ScAl$_3$N$_4$ [P3m1] | PET-MAD-S 1.6 (machine-learned potential) | mean atomic volume: 11.4 Å^3/atom
Ga2InAsSb2 [P3m1] | GGA-PBEsol | mean atomic volume: 28.5 Å^3/atom
HfZr$_3$O$_8$ [I-42m] | HSE06@PBE | calculated VBM–CBM gap: 6.20 eV
ZrPdSn [F-43m] | revPBE | ν$_H$: 0.294 | polycrystalline longitudinal sound velocity: 4.837 km/s | polycrystalline transverse sound velocity: 2.612 km/s | Debye temperature Θ$_D$ from the average sound velocity: 309.5 K
aluminum nitride [Fm-3m] | GW (G₀W₀@PBE) | calculated VBM–CBM gap: 6.35 eV [lab value: AlN (P63mc): band gap = 6.02 eV]
MgCoO$_2$ [Pmn2$_1$], +2% biaxial strain in the (010) plane, other dimensions held | GGA-PBEsol (remark: doubtful) | energy difference ΔE with respect to the unstrained lattice: 7.608 meV/atom
B2 nickel monoaluminide, +1.6% biaxial strain in the (111) plane, other dimensions held | DFT-LDA | density of states within about 0.2 eV of the Fermi energy: 0.406 states/eV per atom | mean carrier speed at the Fermi energy: 7.491 10⁵ m/s | energy difference ΔE with respect to the unstrained lattice: 7.730 meV/atom | direction-averaged in-plane stress σ$_{ip}$ (positive for tension): 6.793 GPa
Ti2Ni2GeSi3 [Pm] | RPBE | density of states within about 0.2 eV of the Fermi energy: 0.569 states/eV per atom
ScFeS₃ [Pm-3m] | GGA-PBEsol (remark: doubtful) | net magnetization: 0.51 μB/atom
Ga$_2$PSb [R-3m] | DFT-LDA | DOS(E$_F$): 0.421 states/eV per atom | mean carrier speed at the Fermi energy: 11.90 10⁵ m/s
ZrNbSi2 [Pmc21] | MACE-MPA-0 (machine-learned potential) (remark: without LO-TO splitting) | highest Γ-point phonon frequency: 385 1/cm
Ti2VWSi8 [C222] | PET-MAD-S 1.6 (machine-learned potential) (remark: without LO-TO splitting) | highest Γ-point phonon frequency: 450 1/cm
lanthanum lutetium oxide [P3m1] | MACE-MPA-0 (machine-learned potential) | mean atomic volume: 14.6 Å^3/atom
Fe$_5$Ni [C2/m], -1.2% uniaxial strain along [010] | PET-OMat-S (machine-learned potential) | energy difference ΔE with respect to the unstrained lattice: 0.445 meV/atom | applied uniaxial stress (σ > 0 for tension): -1.047 GPa
TaWMo2P4 [Pmm2], +1.6% biaxial strain in the (001) plane | MS2 | density of states within about 0.2 eV of the Fermi energy: 0.381 states/eV per atom
TaAl [R-3m] | LAK | density of states within about 0.2 eV of the Fermi energy: 0.536 states/eV per atom | mean carrier speed at the Fermi energy: 5.182 10⁵ m/s
AgSbBr$_4$, two-dimensional crystal | AM05 | ionization potential (IP): 5.80 eV
indium vanadate [I4$_1$/a], on the lattice of LuVO4 | GGA-PBEsol | mean nearest-neighbour (NN) spacing: 1.826 Å | mean distance between the indium site and the 8 closest atoms: 2.304 Å
4H diamond (C) [P63/mmc] | rev-vdW-DF2 | K$_0$: 430 GPa [lab value: C (diamond, Fd-3m): bulk modulus = 442 GPa]
W4S7Se [P3m1], +0.5% biaxial strain in the (0001) plane | GFN1-xTB (tight binding) | electron effective mass: 0.59 m_0
Ag2Cd [I4/mmm], +1.5% biaxial strain in the (001) plane | GGA-PBEsol | strain perpendicular to the (001) plane: -1.927 %
SiGe [I-4m2], +1% uniaxial strain along [110] | HSE06@PBE | calculated lowest direct band-gap energy E$_{dir}$: 1.075 eV
W$_2$Co$_{21}$B$_6$ [Fm-3m] | GGA-PBE | mean atomic volume: 9.8 Å^3/atom [lab value: volume = 9.97 Å³/atom (diffraction)]
MgZn2O3 [Cm], +2.4% uniaxial strain along [100] | PET-OMat-S (machine-learned potential) | mean atomic volume: 12.4 Å^3/atom
GaAlP2 [P3m1], at 2 GPa | SevenNet-l3i5+D3(BJ) (machine-learned potential) | mean atomic volume: 19.8 Å^3/atom
PdPtS2 [Pmm2] | GGA-PBE | mean atomic volume: 19.2 Å^3/atom
Ru$_4$SnSi$_3$ [R3] | GGA-PBEsol | mean atomic volume: 14.0 Å^3/atom
W$_3$Mo$_2$Si$_{10}$ [C2/m], -1% uniaxial strain along [001] | vdW-DF-C09 | density of states within about 0.4 eV of the Fermi energy: 0.117 states/eV per atom
CdSbInS$_4$ [I-4] | GGA-PBE | direction-averaged hole mass m$_h$ (harmonic mean): 0.658 m_0
PbTi2HfO6 [R32] | GGA-PBE | calculated VBM–CBM gap: 0.00 eV
WVS₄ [Cmmm] | revTPSS | calculated VBM–CBM gap: 0.00 eV
CdHgSTe [P3m1], -0.5% uniaxial strain along [0001] | SevenNet-0+D3(BJ) (machine-learned potential) | energy difference ΔE with respect to the unstrained lattice: 0.080 meV/atom | applied uniaxial stress (σ > 0 for tension): -0.174 GPa